Simulation summary

Q: What does DFT-PBE give for CoP4 (Immm)?
A: The B0 is 22 GPa.

Task: estimate the SCAN result for orthorhombic HfO4Zr (Pmmn, no. 59) (remark: doubtful: it includes the strain energy of another functional's geometry).
Answer: formation energy -3.85 eV atom⁻¹

Q: What does DFT-PBEsol give for orthorhombic CaSn (Cmcm, no. 63)?
A: The atomic volume is 29.4 Å³/atom.

Task: estimate the MACE-MPA-0 (machine-learned potential) result for monoclinic HfN6Ti3Zr2 (Cm, no. 8) (-3% biaxial strain in the (001) plane).
Answer: strain energy Es 34.30 meV atom⁻¹ and average in-plane normal stress (+ tensile, − compressive) -17.86 GPa

Task: estimate the PET-OMat-S (machine-learned potential) result for Ga5NP3As (Cm).
Answer: formation energy -0.31 eV atom⁻¹

Task: estimate the DFT-PBE result for NiFe (Pm-3m) (remark: doubtful).
Answer: mean magnitude of the group velocity on the Fermi surface 2.477 10⁵ m/s

Task: estimate the DFT (LDA) result for orthorhombic Al2As5GaSc2 (Imm2, no. 44).
Answer: directionally averaged hole effective mass (harmonic mean) 0.407 mₑ

Q: What does rev-vdW-DF2 give for Cu2Cr2PAs (P4mm) (+5.4% shear strain between [110] and [001])?
A: The electronic density of states near the Fermi level (within about 0.2 eV) is 0.497 states/eV per atom, the spin polarisation of the electronic states near the Fermi level is -1.22 % and the maximum local spin moment is 2.444 μ_B.

Task: estimate the PBE0@PBE result for trigonal MoSeTe (P3m1, no. 156) (-1.5% biaxial strain in the (0001) plane).
Answer: theoretical band gap Eg 1.30 eV

Task: estimate the DFT (LDA) result for monoclinic Cd2HgMgTe4 (Pm, no. 6) (remark: without LO-TO splitting).
Answer: highest Γ-point phonon frequency 257 1/cm

Q: What does CHGNet 0.3.0 (machine-learned potential) give for Mn3Sn (I4/mmm) (+1.2% biaxial strain in the (001) plane) (remark: doubtful: it relaxed to a cell whose proportions differ from the given one's by over 8%)?
A: The strain energy Es is -0.687 meV atom⁻¹ and the average in-plane normal stress (+ tensile, − compressive) is 0.609 GPa.

Q: What does r2SCAN+D3(BJ) give for tetragonal Ca2F6Sr (I4/mmm, no. 139)?
A: The average electron effective mass is 0.60 mₑ.

Q: What does MACE-MPA-0 (machine-learned potential) give for trigonal As5In6N (P3m1, no. 156)?
A: The B0 is 58 GPa.

Q: What does DFT-PBE give for TiO2-II (Pbcn)?
A: The atomic volume is 10.5 Å³/atom.
In the lab, TiO2 (P42/mnm) shows a volume of 10.40 Å³/atom (diffraction).

Task: estimate the DFT-PBEsol result for tetragonal Al2O6ScY (I-42m, no. 121).
Answer: average electron effective mass 1.04 mₑ

Task: estimate the DFT-HSE06 result for Ga4Se3S (P3m1).
Answer: theoretical minimum direct band gap 1.839 eV

Task: estimate the DFT-PBE result for C14 Laves phase Fe2Ti (P63/mmc, no. 194) (remark: doubtful).
Answer: atomic volume 12.7 Å³/atom
Experimentally, it has a volume of 13.00 Å³/atom (diffraction).

Task: estimate the PBE+U result for orthorhombic F6KNiSc (Imma, no. 74).
Answer: formation energy -3.37 eV atom⁻¹

Q: What does SCAN give for CoNi3Si2 (Pmc21) (+4.5% shear strain between [100] and [010])?
A: The electronic density of states near the Fermi level (within about 0.4 eV) is 0.489 states/eV per atom.

Q: What does DFT-PBEsol give for a 2D sheet of SeSnTe (+3.6% biaxial strain in its plane)?
A: The average distance from each atom to its closest neighbor is 2.832 Å, the distance between the outermost atomic planes is 3.276 Å, the shortest center-to-vertex distance in the Sn coordination polyhedron is 2.786 Å and the longest Sn bond length in the first coordination shell is 2.926 Å.

Task: estimate the HSE06@PBE result for a 2D sheet of GaTe (on the lattice of GaSe).
Answer: conduction band minimum below the vacuum level 3.28 eV

Task: estimate the PET-OMat-S (machine-learned potential) result for tetragonal Mg5Se4Te (I-4m2, no. 119).
Answer: lowest ω_opt(Γ) (< 0 if imaginary) 42.41 1/cm

Task: estimate the DFT-PBE result for cubic GeTa (F-43m, no. 216).
Answer: electronic density of states near the Fermi level (within about 0.2 eV) 0.829 states/eV per atom, mean magnitude of the group velocity on the Fermi surface 3.787 10⁵ m/s, c11 98.54 GPa, c12 84.59 GPa and c44 -10.99 GPa

Task: estimate the SevenNet-l3i5 (machine-learned potential) result for cubic LiSr (Pm-3m, no. 221).
Answer: atomic volume 38.3 Å³/atom

Task: estimate the DFT-PBEsol result for monoclinic InN2Sc (Cm, no. 8).
Answer: formation energy -0.92 eV atom⁻¹

Task: estimate the WC result for orthorhombic F6NaTlZn2 (Pmm2, no. 25).
Answer: average electron effective mass 0.62 mₑ

Q: What does PET-OMat-S (machine-learned potential) give for rhombohedral AlGa2InO6 (R3, no. 146) (-1% biaxial strain in the (0001) plane)?
A: The atomic volume is 10.3 Å³/atom.

Task: estimate the DFT-PBEsol result for wurtzite BeO (-0.8% uniaxial strain along [0001]).
Answer: unit-cell edge length a 2.700 Å, c-axis lattice parameter 4.343 Å, mass density 3.031 g cm⁻³, average distance from each atom to its closest neighbor 1.645 Å, shortest center-to-vertex distance in the O coordination polyhedron 1.645 Å and longest O bond length in the first coordination shell 1.645 Å
When unstrained BeO (P63mc) is measured, the density is 3 g/cm³ (fiber). When unstrained BeO (bromellite, P63mc) is measured, a = 2.693, c = 4.395 Å.

Task: estimate the DFT-PBEsol result for cubic Co2Ta (Fd-3m, no. 227).
Answer: atomic volume 12.2 Å³/atom
Measurements on Co2Ta (Fd-3m) find a volume of 12.59 Å³/atom (diffraction).

Q: What does vdW-DF-C09 give for trigonal CdS2Zn (P3m1, no. 156) (+1% biaxial strain in the (10-10) plane)?
A: The directionally averaged hole effective mass (harmonic mean) is 0.448 mₑ, the strain energy Es is 1.419 meV atom⁻¹ and the average in-plane normal stress (+ tensile, − compressive) is 0.989 GPa.

Task: estimate the PET-OMat-S (machine-learned potential) result for rhombohedral Cu3Ni (R-3m, no. 166).
Answer: atomic volume 11.5 Å³/atom

Task: estimate the DFT-PBEsol result for tetragonal Ag2Cu2SeTe (P4mm, no. 99).
Answer: B0 85 GPa